Calculated properties

When heazlewoodite-type trinickel diselenide is calculated with PBEsol (remark: without LO-TO splitting), the top optical phonon is 285 cm-1.
Measurements on GaSb (F-43m) find a band gap of 0.7 eV (sphalerite). We ran rev-vdW-DF2 on cubic gallium antimonide and found that its theoretical band gap is 0.00 eV.
We ran PBEsol on AgInV2O6 in P4/mmm and found that its volume is 10.7 Å³/atom.
We ran MACE-MPA-0 (machine-learned potential) on ScInSi2O7 in C2 (+2% uniaxial strain along [010]) and found that its volume is 12.3 Å³/atom.
We ran PBEsol on LaNi2Sn2 in I4/mmm, No. 139 (pressure: 8 GPa) and found that its volume is 18.9 Å³/atom.
Experimentally, TaN (P6/mmm) has a volume of 11.28 Å³/atom (diffraction). When delta-tantalum nitride in Fm-3m, No. 225 is calculated with PBE, the volume is 10.8 Å³/atom.
When BiF5 (I4/m) is measured, the volume is 15.26 Å³/atom (diffraction). We ran LDA on bismuth pentafluoride in I4/m, No. 87 (remark: doubtful: it relaxed to a cell whose proportions differ from the given one's by over 8%) and found that its volume is 13.4 Å³/atom.
We ran PBE on a two-dimensional (2D) nanosheet of CdZnCl4 (strained +2.4% along both in-plane axes) and found that its electron affinity is 4.09 eV.
When sodium hexafluoroantimonate in Fm-3m, No. 225 is calculated with rev-vdW-DF2, the mean electron mass is 0.91 m_e.
When Zn5S3Se2 in I-4m2, No. 119 is calculated with revTPSS, the theoretical smallest direct gap is 1.842 eV.
When NiPtAg2Cu4 in P4/mmm, No. 123 (-1.2% equibiaxial strain in (001)) is calculated with PET-OMAD-S (machine-learned potential), the volume is 12.9 Å³/atom.
When tellurium in Pm-3m, No. 221 is calculated with PBEsol, the density of states within about 0.2 eV of the Fermi level is 0.568 states/eV per atom and the mean Fermi velocity is 15.62 10⁵ m/s.
When YGaAl2N4 in P-42m, No. 111 is calculated with revPBE, the hole mass (harmonic mean over directions) is 1.590 m_e.
When Sn4CuAu3 in P-3m1 is calculated with AM05, the density of states at the Fermi level is 0.333 states/eV per atom.
We ran LAK on MgAu3 in Cmmm, No. 65 (remark: doubtful) and found that its density of states within about 0.2 eV of the Fermi level is 0.320 states/eV per atom and its mean Fermi velocity is 10.38 10⁵ m/s.
We ran PBEsol on Zr2Nb3CN4 in Immm, No. 71 (-3% equibiaxial strain in (001)) (remark: doubtful: the k-mesh, or the interpolation on it, may be too coarse) and found that its density of states within about 0.2 eV of the Fermi level is 0.375 states/eV per atom.
We ran PBE+D3(BJ) on MoN in P63/mmc and found that its density of states within about 0.2 eV of the Fermi level is 0.380 states/eV per atom and its energy relative to the P63mc structure is 10.11 meV/atom.
When Rb2TaNbO6 in P4/mmm, No. 123 is calculated with r2SCAN (remark: doubtful), the hole mass (harmonic mean over directions) is 1.461 m_e.
When Si3C2Ge in P3m1, No. 156 is calculated with PBEsol, the lattice constant a is 3.073 Å, the lattice constant c is 19.05 Å, the density is 3.857 g/cm³ and the mean distance to the nearest neighbour is 2.052 Å.
When SiO2 (P6222) is measured, the volume is 13.23 Å³/atom (diffraction). We ran PBEsol on silica in P6222, No. 180 and found that its volume is 13.8 Å³/atom.
When Ga2Al3As5 in I-4m2 (+1.6% biaxial strain in the (001) plane) is calculated with PBE, the hole mass (harmonic mean over directions) is 0.146 m_e, the energy relative to the unstrained cell is 3.779 meV/atom and the mean in-plane stress, positive in tension is 1.615 GPa.
We ran rSCAN on potassium strontium vanadate in Pnma, No. 62 (+3% equibiaxial strain in (100)) (remark: doubtful) and found that its hole mass (harmonic mean over directions) is 2.763 m_e.
As measured, unstrained Sb2Te3 (R-3m) has a = 4.271, c = 30.459 Å (single crystal, single-crystal XRD) and a density of 6.29 g/cm³ (solid at its melting point). When antimony telluride in R-3m, No. 166 (+0.5% equibiaxial strain in (0001)) is calculated with PBE+D3(BJ), the lattice constant a is 4.296 Å, the lattice constant c is 29.67 Å, the density is 6.581 g/cm³, the mean distance to the nearest neighbour is 3.040 Å, the shortest distance from Te to its first shell of neighbours is 3.012 Å and the longest distance from Te to its first shell of neighbours is 3.155 Å.
When a two-dimensional (2D) nanosheet of Ga2SeS is calculated with PBE, the mean electron mass is 0.19 m_e.
When SnGeSi2O8 in Pmmm, No. 47 is calculated with PBE, the lattice constant a is 2.886 Å, the lattice constant b is 6.297 Å, the lattice constant c is 6.373 Å, the density is 5.383 g/cm³ and the mean distance to the nearest neighbour is 1.847 Å.
We ran HSE06@PBE on Ge5Si3 in P3m1, No. 156 (+1.5% (0001) biaxial strain, out-of-plane dimension fixed) and found that its theoretical band gap is 0.71 eV.
When Cu2SSe in P3m1, No. 156 (+1% equibiaxial strain in (0001)) is calculated with LDA, the density of states within about 0.4 eV of the Fermi level is 0.325 states/eV per atom, the energy relative to the unstrained cell is 2.098 meV/atom and the mean in-plane stress, positive in tension is 1.785 GPa.
Experimentally, ScNi2 (Fd-3m) has a volume of 13.84 Å³/atom (diffraction). We ran SevenNet-l3i5 (machine-learned potential) on cubic Laves phase ScNi2 and found that its volume is 13.7 Å³/atom.
When LiCdC12 in P6/mmm, No. 191 is calculated with r2SCAN (remark: doubtful: it relaxed to a cell whose proportions differ from the given one's by over 8%), the density of states within about 0.4 eV of the Fermi level is 0.126 states/eV per atom.
We ran PET-MAD-S 1.6 (machine-learned potential) on Hf3Si3N8 in Pm, No. 6 (remark: without LO-TO splitting) and found that its top optical phonon is 1015 cm-1.
We ran PBEsol on Li8HfO6 in R-3 (at 6 GPa) and found that its volume is 8.3 Å³/atom.
We ran PBE on MnCoAlSn in F-43m, No. 216 and found that its volume is 15.2 Å³/atom.